DFT results

The (010) surface of barium bismuth oxide (Ba5Bi2O2) (C2/m, No. 12) (slab thickness = 11.1 Å) was studied in r2SCAN+D3(BJ)-ATM, where its electron affinity equals 2.02 eV.
The neutral Xe interstitial in KRbTeF6 (P3, No. 143) (27-atom simulation cell) was studied in DD-r2SCANH, where its theoretical widest gap near the Fermi level equals 8.617 eV and its theoretical gap between filled and empty levels equals 8.617 eV.
Within r2SCAN+SOC, intermetallic Mg3ZrPt2 (Pmc2_1, No. 26) is found to have a density of states within about 0.4 eV of the Fermi level of 0.479 states/eV per atom.
The (110) surface of magnesium ruthenium cobalt silicide (MgRuCoSi) (F-43m, No. 216) (slab thickness = 10.3 Å) was studied in r2SCAN+rVV10 (remark: doubtful: it includes the strain energy of another functional's geometry), where its surface energy equals 2.16 J/m2.
Within optB88-vdW, a Pd-for-Ni substitution (site 1 of 3) in intermetallic TaNi7 (P-6m2, No. 187) (1 out of 21) is found to have a density of states within about 0.4 eV of the Fermi level of 1.367 states/eV per atom.
An isolated sheet of BiSb3S3Te3 (Pm, No. 6) (1L) was studied in r2SCAN+D3(BJ) (remark: doubtful), where its electron affinity equals 4.37 eV.
Within DFT (r2SCAN), the (100) surface of BaZnO2 (Pnma) (14.9 Å film) is found to have an electron affinity of 1.39 eV.
Within DFT-PBEsol, intermetallic MgScNiCu (F-43m, No. 216) is found to have an elastic constant C44 of 53.41 GPa, a Poisson's ratio (Hill average) of 0.316, a longitudinal speed of sound in a polycrystal of 5.392 km/s, a transverse speed of sound in a polycrystal of 2.796 km/s and an elastic Debye temperature of 377.4 K.
Within hybrid DFT (HSE06), the (010) surface of hafnium zirconium nitride (HfZr2N) (Immm, No. 71) (slab thickness = 6.6 Å) is found to have a theoretical band gap of 0.00 eV.
Within DFT-PBEsol, the (101) surface of RuCo4Al5 (P4/mmm) (11.2 Å film) is found to have a surface energy of 3.02 J/m2.
Within PET-MAD-S 1.6 (machine-learned potential), the (101) surface of intermetallic MgTi2Ga2 (P4/mbm, No. 127) (slab thickness = 9.2 Å) is found to have a surface energy of 1.80 J/m2.
Within hybrid DFT (HSE06), the (110) surface of YMnAu4 (P4/mmm) (5.0 Å film) (remark: doubtful) is found to have a density of states within about 0.2 eV of the Fermi level of 0.423 states/eV per atom and a spin polarisation near the Fermi level of -14.31 %.
Sn3Ni3Ca2BaGe6 (Fmm2, No. 42) was studied in DFT (r2SCAN), where its volume equals 20.7 Å³/atom.
Within DFT (r2SCAN), intermetallic Ti4TaRu3Al2 (P4mm, No. 99) is found to have a lattice constant a of 3.048 Å and a lattice constant c of 16.45 Å.
Within PET-MAD-S 1.6+D3(BJ) (machine-learned potential), the (010) surface of rubidium lithium arsenide (Rb2LiAs) (Cmcm, No. 63) (slab thickness = 12.3 Å) is found to have a surface energy of 0.64 J/m2.
titanium tin oxide (TiSn3O8) (Immm, No. 71) was studied in rigid-ion Morse (force field), where its volume equals 11.6 Å³/atom.
Within PBEsol+DMFT, the (001) surface of Ti2TaGe6 (C222) (6.7 Å film) is found to have a largest lasting moment of a d shell in the paramagnet of 0.272 μB, a largest instantaneous moment of a d shell of 1.663 μB and a mass enhancement of the quasiparticles of 1.126.
Within hybrid DFT (HSE06), the (100) surface of vanadium tungsten nitride (VW3N4) (Imm2, No. 44) (slab thickness = 5.7 Å) (remark: doubtful: it includes the strain energy of another functional's geometry) is found to have a surface energy of 2.24 J/m2.
Measurements on MgMoO4 (C2/m) find an optical gap of 4.97 eV (the energy at which the edge's Urbach tails converge, from 100 to 500 K, by optical absorption, on a single crystal). A Pt-for-Mg substitution (site 1 of 2) in β-magnesium molybdate (1 out of 8) was studied in DFT-PBEsol (remark: doubtful), where its theoretical widest gap near the Fermi level equals 1.181 eV.
The (110) surface of RhPt4Al5 (P4/m) (19.1 Å film) was studied in DFT-PBEsol, where its surface energy equals 1.84 J/m2.
The (101) surface of intermetallic ScZr2Ni2 (P4/mbm, No. 127) (slab thickness = 10.4 Å) was studied in DFT-PBEsol, where its surface energy equals 1.92 J/m2.
sodium lithium manganese chloride (NaLiMn2Cl6) (R3, No. 146) was studied in DFT-PBEsol, where its bulk modulus equals 32 GPa.
Within DFT (r2SCAN), a Rb-for-Ba substitution (10-fold site) in barium aluminum oxide (Ba3AlO5) (I4/mcm, No. 140) (1 out of 24) is found to have a lattice constant a of 7.250 Å, a lattice constant c of 11.66 Å, a mean distance from the doped site to its 10 nearest neighbours of 3.133 Å and a change in volume per atom of 0.643 %.
The (010) surface of RhAsS (Pca2_1, No. 29) (slab thickness = 5.8 Å) was studied in DFT (r2SCAN), where its surface energy equals 1.41 J/m2.
intermetallic MoAl5 (P6_322, No. 182) was studied in DFT-PBEsol, where its density of states within about 0.4 eV of the Fermi level equals 0.206 states/eV per atom.
The (110) surface of Hf4VC5 (I4/mmm) (9.1 Å film) was studied in rev-vdW-DF2, where its work function equals 4.15 eV.
Within DFT (LDA), the (010) surface of HgAg2GeSe3Te (Cm, No. 8) (slab thickness = 12.6 Å) is found to have an electron affinity of 5.23 eV.
A (110) film of BAs (about 12 Å thick, with Sb for the outermost As) was studied in r2SCAN+D3(BJ), where its density of states within about 0.2 eV of the Fermi level equals 0.033 states/eV per atom.
Neutral antisite In on the P sublattice (site 1 of 3) in Al2In4P3As3 (P3m1, No. 156) (48-atom simulation cell) was studied in hybrid DFT (HSE06) (remark: doubtful), where its net spin moment of the cell equals 0.500 μB and its largest spin moment on one atom equals 0.095 μB.
Ta16Ru2C9 (C2/m) (close pair) was studied in DFT (r2SCAN), where its density of states within about 0.4 eV of the Fermi level equals 0.400 states/eV per atom and its interaction energy of the pair (negative for attraction) equals 0.156 eV.
The (100) surface of intermetallic BaZrIr (P4/nmm, No. 129) (slab thickness = 11.7 Å) was studied in vdW-DF3-opt1, where its density of states within about 0.2 eV of the Fermi level equals 1.232 states/eV per atom.
A N-for-O substitution (6-fold site) in Ca4O3F2 (C2/m, No. 12) (1 out of 9) was studied in mTASK, where its theoretical gap between filled and empty levels equals 2.408 eV.